monoclinic AlIn3Ga2P2Sb4 [C2] | DFT-LDA | enthalpy of formation -0.16 eV/atom
In3AsSb2 [I-4m2], (100) surface, 9.1 Å film | GGA-PBEsol | surface energy σ 0.45 J/m²
orthorhombic Hf3WO8 [Cmmm], (010) slab, 10.4 Å thin film | MACE-MPA-0 (machine-learned potential) | surface energy σ 0.86 J/m²
TiTaAl4 [Amm2], (010) surface, 7.9 Å film | r²SCAN+SOC | work function 4.37 eV
monoclinic NbW2SiGe5 [Cm], (010) slab, 4.7 Å thin film | PET-OMat-S (machine-learned potential) | surface energy σ 1.44 J/m²
FeCoNi [P3m1] | GGA-PBEsol | length of lattice vector a 2.461 Å | c-axis length 6.100 Å | crystallographic density D_x 9.006 g/cc | average nearest-neighbor distance ⟨d_NN⟩ 2.461 Å | shortest nearest-neighbor distance 2.461 Å
orthorhombic ZrTiNiSi3 [Amm2], (010) slab, 3.7 Å thin film | RPBE | work function 3.80 eV
alpha-NaS | GGA-PBEsol | computed min. direct gap 1.662 eV
Co2NiSi6 [Immm], (001) surface, 5.6 Å film | DFT-LDA | work function 5.04 eV
monoclinic Al7P3As4 [C2], Mg_Al center (site 2 of 4), on 1 of 14 sublattice sites | GGA-PBE | substitution energy E_sub 1.03 eV
ZrTaC2 [P4/mmm], (110) surface, 9.2 Å film | PET-MAD-S 1.6 (machine-learned potential) | surface energy σ 1.61 J/m²
trigonal NiAuSn2 [P-3m1], (10-10) slab, 10.9 Å thin film | GGA-PBE | DOS near E_F (about ±0.2 eV) 0.610 states/eV per atom
hexagonal WS2 [P6_3/mmc], isolated sheet, 2L | GGA-PBE | E_vac − E_CBM 3.92 eV; vs measured: WS2 (R3m): electron affinity = 3.62 eV (film, 1 layer, inverse photoemission with UPS)
monoclinic CdYO2Br [P2_1/m] | GGA-PBEsol | V/N 20.9 Å^3/atom
L12 Ni3Fe [Pm-3m], (111) slab, 4.0 Å thin film | GGA-PBEsol | work function 5.12 eV
monoclinic Sn2Pb6Se5Te3 [Pm] | r2SCAN meta-GGA (remark: doubtful: it includes the strain energy of another functional's geometry) | enthalpy of formation -0.53 eV/atom
tetragonal Li2AlInSe4 [I-4] | GGA-PBEsol | compression modulus 37 GPa
trigonal BeCl2 [P-3m1], isolated sheet, 3L | PBE+D3(BJ) | average nearest-neighbor distance ⟨d_NN⟩ 2.249 Å | thickness d from the bottommost to the topmost atom 14.03 Å
face-centered cubic Ir | DFT-LDA | DOS near E_F (about ±0.4 eV) 0.973 states/eV per atom
trigonal WMoSe2Te2 [P3m1] | HSE06 hybrid DFT | computed widest DOS gap near the Fermi level E_F 0.546 eV | computed gap between the highest occupied and lowest unoccupied levels 0.546 eV
monoclinic WMoO6 [Pm], isolated sheet, 1L | rVV10 | enthalpy of formation -2.13 eV/atom
hexagonal HfSi [P6_3/mmc], (10-10) slab, 6.4 Å thin film | GGA-PBEsol | work function 4.50 eV
monoclinic BaLa2ZrO6 [P2_1/c] | GGA-PBEsol | length of lattice vector a 10.09 Å | unit cell dimension b 5.530 Å | c-axis length 6.013 Å | crystallographic density D_x 5.961 g/cc | average nearest-neighbor distance ⟨d_NN⟩ 2.206 Å | angle β between the conventional lattice vectors a and c 91.00 deg
monoclinic Sc2AlIn3N6 [Cm] | r2SCAN meta-GGA | polycrystalline shear wave velocity 3.286 km s⁻¹ | θ_D from the mean sound velocity 452.8 K
orthorhombic SnGeO4 [Pnc2], neutral Ge_Sn center, 24 atoms/cell | HSE06@PBE | computed widest DOS gap near the Fermi level E_F 2.777 eV | computed gap between the highest occupied and lowest unoccupied levels 2.777 eV
trigonal InScAlN3 [P3m1], neutral V_N center (next to 3 In and 3 Sc), 24 atoms/cell | r2SCAN meta-GGA | average outward displacement of the defect's nearest neighbors -0.001 Å | greatest distance moved by any host atom 0.055 Å
rhombohedral Pt3Te4S2 [R3] | GGA-PBEsol | crystallographic density D_x 9.752 g/cc | average nearest-neighbor distance ⟨d_NN⟩ 2.556 Å | length of lattice vector a 6.739 Å | c-axis length 15.06 Å | mean nearest-neighbour (NN) distance of tellurium for a coordination number of 3 2.655 Å
Mg4Te3S [Pm-3m] | PET-OMAD-S (machine-learned potential) | V/N 23.8 Å^3/atom
cubic Cs2GeF6 [Fm-3m], (110) slab, 9.7 Å thin film | PBE0@PBE | ionization potential 10.31 eV
orthorhombic Mo3ReS8 [Pmm2], Bi_Mo center (site 1 of 3), on 1 of 6 sublattice sites | r²SCAN+rVV10 | DOS near E_F (about ±0.4 eV) 0.363 states/eV per atom
Pb4Te3Se, isolated sheet | r2SCAN meta-GGA | E_vac − E_CBM 3.36 eV
hexagonal BN [P-6m2], isolated sheet, 2L | HSE06 hybrid DFT | computed min. direct gap 5.924 eV; vs measured: BN (hexagonal (layered), P63/mmc): smallest direct gap = 6.42 eV (film, 300 K, photocurrent excitation spectroscopy)